Simulation summary

| Compound | Symmetry | System | measured | Functional | Remark | Net magnetic moment [μB per atom] |
|---|---|---|---|---|---|---|
| MnPtTe₂ | Pmma | - | - | DFT-PBE | - | 0.78 |
| FeNi | P4/mmm | lattice fixed to that of FePt | unstrained Fe0.5Ni0.5 (alloy, Fm-3m): saturation moment per atom = 1.65 μB (magnetisation) | WC | - | 1.74 |
| MnCoF₄ | Cmm2 | - | - | revPBE | - | 0.00 |
| InCoF₄ | P2₁/c | - | - | PBE+U | - | 0.00 |
| Mn3S4 | Fd-3m | - | - | hybrid DFT (HSE06) | not the ground state | 1.86 |
| TiIn₃O₆ | R3 | - | - | PW91 | - | 0.02 |
| MnZnTiO₄ | P4₁22 | - | - | PBE+U | - | 0.00 |
| KCuCrN₂ | P-4m2 | - | - | DFT-PBE | - | 0.40 |
| MnFePtNi | Pmmm | - | - | SCAN | not the ground state | 1.89 |
| Mn5B2Si | I4/mcm | - | saturation moment per atom = 0.7664 μB (polycrystal, 5 K, SQUID magnetometry) | DFT-PBEsol | - | 0.86 |
| HfNbTi₂O₈ | Pmmm | biaxial ε_∥ = +2%, (100) plane | - | DFT (r2SCAN) | - | 0.08 |
| Fe₄Pt | I4/mmm | - | - | DFT-PBEsol | - | 2.19 |
| TbRhSi₃ | I4mm | biaxial ε_∥ = +0.75%, (001) plane | - | DFT-PBE | - | 1.16 |
| Na₃Ba₂VO₆ | Fddd | - | - | PBE+U | - | 0.00 |
| CaCu5-type LaCo₅ | - | biaxial ε_∥ = +1%, (0001) plane | unstrained LaCo5 (P6/mmm): net moment = 1.41 μB/atom (at 4.2 K, by magnetisation measurements) | DFT (LDA) | - | 1.12 |
| Fe2PtCo | Pmmm | - | - | DFT-PBEsol | - | 1.83 |
| MnFePt6 | P4/mmm | - | - | DFT-PBEsol | - | 1.08 |
| MnCl₂ | - | two-dimensional (2D) nanosheet | - | PBEsol+U | - | 1.67 |
| CsSrVO₄ | P2₁2₁2₁ | - | - | PBE+U | - | 0.00 |
| Cr₂As | P4/nmm | (001)-plane biaxial strain: +2%, cell clamped out of plane | - | DFT-PBEsol | doubtful | 0.00 |
| WV₃O₈ | C2/m | - | - | AM05+U | - | 0.42 |
| ZrTiBr₃Cl₃ | P31m | - | - | DFT-PBE | - | 0.04 |
| MnFePtNi9 | P4mm | - | - | DFT-PBE | - | 0.96 |
| Fe₂RuPd₂Ni₃ | Pmm2 | biaxial ε_∥ = -1.5%, (010) plane | - | DFT-PBE | - | 1.15 |